{"formula": "Mg2SnZn3S3Se3", "sg": "P31m", "case": "As substituting for Se, 1 in 9", "xc": "PBE+D3(BJ)", "calculated gap between filled and empty levels [eV]": 0.000}
{"formula": "Sn", "sg": "P63/mmc", "case": "neutral Sn interstitial, 32-atom cell, from the pure elements", "xc": "PBEsol", "formation energy [eV]": 1.00}
{"formula": "rhombohedral GaAlO₃", "sg": "R-3", "xc": "HSE06@PBE", "calculated widest gap near the Fermi level [eV]": 5.889, "calculated gap between filled and empty levels [eV]": 5.889, "measured": "GaAlO3 (alloy, R-3c): band gap 6.45 eV (film, XPS energy-loss onset)"}
{"formula": "Bi2Ti4O11", "sg": "C2/m", "case": "P substituting for O (site 2 of 6), 9.09% P", "xc": "PBE0", "remark": "doubtful", "calculated widest gap near the Fermi level [eV]": 0.709, "net spin moment of the cell [μB]": 1, "largest spin moment on one atom [μB]": 0.340, "measured": "undoped Bi2Ti4O11 (monoclinic, C2/c): optical gap 3.24 eV (powder, UV-Vis diffuse reflectance)"}
{"formula": "δ-Pd₂Al₃", "xc": "PBE", "density of states within about 0.4 eV of the Fermi level [states/eV per atom]": 0.250}
{"formula": "niobium disulfide", "case": "two-dimensional (2D) nanosheet", "xc": "LDA", "lattice constant a [Å]": 3.296, "height between the outermost atoms [Å]": 3.066}
{"formula": "MgSbS₃", "case": "two-dimensional (2D) nanosheet", "xc": "revPBE+D3(BJ)", "electron affinity [eV]": 5.17}
{"formula": "orthorhombic RuPt₂NiAl₄", "sg": "Pmmm", "xc": "PET-OMat-S (machine-learned potential)", "bulk modulus [GPa]": 182}
{"formula": "trigonal In₂BAs₃", "sg": "P3m1", "xc": "PBE+D3(BJ)", "density of states within about 0.2 eV of the Fermi level [states/eV per atom]": 0.068}
{"formula": "hexagonal TaNbCo₃Cu₃", "sg": "P-6m2", "case": "Mn incorporated on the Cu sublattice (Mn_Cu), 16.7% Mn substitution", "xc": "r²SCAN", "lattice constant a [Å]": 5.191, "lattice constant c [Å]": 4.179, "mean distance from the doped site to its 12 nearest neighbours [Å]": 2.572, "change in volume per atom [%]": -0.660}
{"formula": "rhombohedral ordered Si₀.₂₅Ge₀.₇₅(11-20) slab", "sg": "R3m", "case": "slab thickness 8.0 Å, H-passivated", "xc": "PBE", "ionization potential [eV]": 4.55}
{"formula": "trigonal InAl₂N₃", "sg": "P3m1", "case": "neutral Al monovacancy (V_Al) (site 3 of 4), 48 atoms per supercell, pure elements as reference", "xc": "PET-OMat-S (machine-learned potential)", "formation energy [eV]": 8.67}
{"formula": "monoclinic NbVO₅(010) slab", "sg": "Cm", "case": "slab thickness = 7.4 Å", "xc": "PBEsol", "mean distance to the nearest neighbour [Å]": 1.732, "distance between the film's outermost nuclei [Å]": 6.313, "shortest distance between two atoms [Å]": 1.601}
{"formula": "chalcopyrite copper indium diselenide(110) slab", "case": "slab thickness = 8.2 Å", "xc": "PBEsol", "mean distance to the nearest neighbour [Å]": 2.400, "distance between the film's outermost nuclei [Å]": 6.632, "shortest distance between two atoms [Å]": 2.303}
{"formula": "trigonal ordered W₀.₅Mo₀.₅S₀.₅Te₁.₅", "sg": "P3m1", "xc": "rev-vdW-DF2", "lattice constant a [Å]": 3.441, "lattice constant c [Å]": 13.62}
{"formula": "rhombohedral ordered Na₀.₅Li₀.₅NbO₃", "sg": "R3", "xc": "HSEsol", "calculated widest gap near the Fermi level [eV]": 4.697, "calculated gap between filled and empty levels [eV]": 4.697}
{"formula": "cubic ordered GaAs₀.₇₅P₀.₂₅", "sg": "P-43m", "case": "Si incorporated on the P sublattice (Si_P), 1 out of 4", "xc": "PET-MAD-S 1.6+D3(BJ) (machine-learned potential)", "substitution energy [eV]": 1.32}
{"formula": "tetragonal Ti₂CTe₂", "sg": "I4/mmm", "case": "two-dimensional (2D) nanosheet, 1L", "xc": "LDA", "work function [eV]": 4.79}
{"formula": "diamond cubic silicon", "sg": "Fd-3m", "xc": "r2SCAN+rVV10", "calculated widest gap near the Fermi level [eV]": 0.776, "calculated gap between filled and empty levels [eV]": 0.776, "measured": "band gap 1.1 eV (diamond cubic)"}
{"formula": "ScGaS3", "sg": "R3c", "xc": "HSE06", "calculated band gap [eV]": 2.17}
{"formula": "monoclinic InGaAlAs₃", "sg": "Cm", "case": "neutral In antisite on the Ga site (In_Ga), supercell size: 36 atoms", "xc": "PBE", "calculated widest gap near the Fermi level [eV]": 0.381, "calculated gap between filled and empty levels [eV]": 0.381}
{"formula": "CoPd3", "sg": "Pm-3m", "case": "(111) surface, 4.5 Å film", "xc": "LDA (VWN)", "magnetic moment [μB/atom]": 0.77}
{"formula": "α-Ti", "sg": "P63/mmc", "case": "(0001) surface, 11.6 Å film", "xc": "PBE", "mean distance to the nearest neighbour [Å]": 2.782, "distance between the film's outermost nuclei [Å]": 9.083, "shortest distance between two atoms [Å]": 2.746}
{"formula": "tetragonal Li₃AgCl₃Br(100) slab", "sg": "I4mm", "case": "slab thickness = 7.8 Å", "xc": "HSE06@PBE", "electron affinity [eV]": 2.80}